When monoclinic zinc nickel oxide (Zn2Ni3O8) (C2/m) (temperature: 300 K) is calculated with r²SCAN+U, the κ_lat is 18 W m⁻¹ K⁻¹, the lattice thermal conductivity without isotope scattering is 18 W m⁻¹ K⁻¹, the κL at 100 nm grain size is 8.8 W m⁻¹ K⁻¹, the lattice thermal diffusivity is 5.8 mm²/s, the CV per unit volume is 3.01 MJ/(m³ K) and the anharmonic phonon linewidth as a percentage of phonon frequency (weighted by heat capacity) is 1.1. When monoclinic GeAsP (C2) (temperature: 600 K) is calculated with r²SCAN+rVV10, the κ_lat is 7.1 W m⁻¹ K⁻¹, the lattice thermal conductivity without isotope scattering is 7.2 W m⁻¹ K⁻¹, the κL at 100 nm grain size is 3.4 W m⁻¹ K⁻¹, the lattice thermal diffusivity is 4.5 mm²/s, the CV per unit volume is 1.59 MJ/(m³ K) and the anharmonic phonon linewidth as a percentage of phonon frequency (weighted by heat capacity) is 1.4. When orthorhombic sodium aluminum arsenide (Na3AlAs2) (Ibam) (temperature: 300 K) is calculated with r2SCAN, the phonon thermal conductivity along the a axis is 1.1 W m⁻¹ K⁻¹, the b-direction phonon thermal conductivity kph is 1.2 W m⁻¹ K⁻¹ and the κL along c is 1.6 W m⁻¹ K⁻¹. When hexagonal CaAs2O6 (P63/mcm) (temperature: 600 K) is calculated with r2SCAN, the κ_lat is 8.6 W m⁻¹ K⁻¹, the lattice thermal conductivity without isotope scattering is 8.6 W m⁻¹ K⁻¹, the κL at 100 nm grain size is 6.4 W m⁻¹ K⁻¹, the lattice thermal diffusivity is 2.7 mm²/s, the CV per unit volume is 3.22 MJ/(m³ K) and the anharmonic phonon linewidth as a percentage of phonon frequency (weighted by heat capacity) is 1.9. We ran r²SCAN+rVV10 on Cs3InS3 (C2/m) (at 300 K) and found that its phonon thermal conductivity along the a axis is 0.58 W m⁻¹ K⁻¹, its b-direction phonon thermal conductivity kph is 0.41 W m⁻¹ K⁻¹ and its κL along c is 0.64 W m⁻¹ K⁻¹. We ran r²SCAN+rVV10 on cubic intermetallic Th3Bi4 (I-43d) (temperature: 300 K) and found that its κ_lat is 2.4 W m⁻¹ K⁻¹, its lattice thermal conductivity without isotope scattering is 2.4 W m⁻¹ K⁻¹, its κL at 100 nm grain size is 1.8 W m⁻¹ K⁻¹, its lattice thermal diffusivity is 1.9 mm²/s, its CV per unit volume is 1.28 MJ/(m³ K) and its anharmonic phonon linewidth as a percentage of phonon frequency (weighted by heat capacity) is 0.78. When tetragonal GdBi2O4Cl (P4/mmm) (temperature: 600 K) is calculated with r2SCAN, the phonon thermal conductivity along the a axis is 4.2 W m⁻¹ K⁻¹, the b-direction phonon thermal conductivity kph is 4.2 W m⁻¹ K⁻¹ and the κL along c is 0.60 W m⁻¹ K⁻¹. When orthorhombic calcium bismuth sulfide (CaBi2S4) (Pnma) (temperature: 300 K) is calculated with r²SCAN+rVV10, the κ_lat is 1.5 W m⁻¹ K⁻¹, the lattice thermal conductivity without isotope scattering is 1.5 W m⁻¹ K⁻¹, the κL at 100 nm grain size is 1.2 W m⁻¹ K⁻¹, the lattice thermal diffusivity is 0.98 mm²/s, the CV per unit volume is 1.56 MJ/(m³ K) and the anharmonic phonon linewidth as a percentage of phonon frequency (weighted by heat capacity) is 4.1. When rhombohedral CaPd(BO3)2 (R-3) (temperature: 600 K) is calculated with r2SCAN, the phonon thermal conductivity along the a axis is 8.3 W m⁻¹ K⁻¹, the b-direction phonon thermal conductivity kph is 8.3 W m⁻¹ K⁻¹ and the κL along c is 3.9 W m⁻¹ K⁻¹. When orthorhombic strontium yttrium sulfide (SrY2S4) (Pnma) (temperature: 600 K) is calculated with r2SCAN, the phonon thermal conductivity along the a axis is 0.83 W m⁻¹ K⁻¹, the b-direction phonon thermal conductivity kph is 2.0 W m⁻¹ K⁻¹ and the κL along c is 1.1 W m⁻¹ K⁻¹. When CuMn2(PO4)3 (P-1) (at 300 K) is calculated with r²SCAN+U, the phonon thermal conductivity along the a axis is 1.8 W m⁻¹ K⁻¹, the b-direction phonon thermal conductivity kph is 1.8 W m⁻¹ K⁻¹ and the κL along c is 1.6 W m⁻¹ K⁻¹. We ran r2SCAN on calcite-type magnesium carbonate (temperature: 300 K) and found that its κ_lat is 18 W m⁻¹ K⁻¹, its lattice thermal conductivity without isotope scattering is 18 W m⁻¹ K⁻¹, its κL at 100 nm grain size is 14 W m⁻¹ K⁻¹, its lattice thermal diffusivity is 6.7 mm²/s, its CV per unit volume is 2.66 MJ/(m³ K) and its anharmonic phonon linewidth as a percentage of phonon frequency (weighted by heat capacity) is 0.95. In the lab, it shows a thermal conductivity of 5.83 W/(m K) (magnesite). When CeNF (P4/nmm) (at 600 K) is calculated with r2SCAN, the κ_lat is 4.2 W m⁻¹ K⁻¹, the lattice thermal conductivity without isotope scattering is 4.2 W m⁻¹ K⁻¹, the κL at 100 nm grain size is 3.7 W m⁻¹ K⁻¹, the lattice thermal diffusivity is 1.6 mm²/s, the CV per unit volume is 2.70 MJ/(m³ K) and the anharmonic phonon linewidth as a percentage of phonon frequency (weighted by heat capacity) is 5.1. When rhombohedral bismuth telluride (temperature: 300 K) is calculated with r²SCAN+rVV10, the phonon thermal conductivity along the a axis is 2.2 W m⁻¹ K⁻¹, the b-direction phonon thermal conductivity kph is 2.2 W m⁻¹ K⁻¹ and the κL along c is 0.74 W m⁻¹ K⁻¹. In experiments on it, the thermal conductivity is 1.1 W/(m K) (in the basal plane, 295 K, less the electrons' part) and the thermal conductivity is 0.7 W/(m K) (along c, 300 K, lattice part). We ran r2SCAN on orthorhombic copper manganese vanadium sulfide (CuMnVS4) (Imma) (temperature: 600 K) (remark: metallic, and in good metals electrons carry most of the heat; the lattice part leaves out scattering by electrons, so may be too high) and found that its κ_lat is 3.3 W m⁻¹ K⁻¹, its lattice thermal conductivity without isotope scattering is 3.3 W m⁻¹ K⁻¹, its κL at 100 nm grain size is 2.1 W m⁻¹ K⁻¹, its lattice thermal diffusivity is 1.4 mm²/s, its CV per unit volume is 2.35 MJ/(m³ K) and its anharmonic phonon linewidth as a percentage of phonon frequency (weighted by heat capacity) is 4.8. When KHo2CuSe4 (Cmcm) (at 600 K) is calculated with r²SCAN+rVV10, the κ_lat is 1.1 W m⁻¹ K⁻¹, the lattice thermal conductivity without isotope scattering is 1.1 W m⁻¹ K⁻¹, the κL at 100 nm grain size is 0.91 W m⁻¹ K⁻¹, the lattice thermal diffusivity is 0.66 mm²/s, the CV per unit volume is 1.66 MJ/(m³ K) and the anharmonic phonon linewidth as a percentage of phonon frequency (weighted by heat capacity) is 4.9.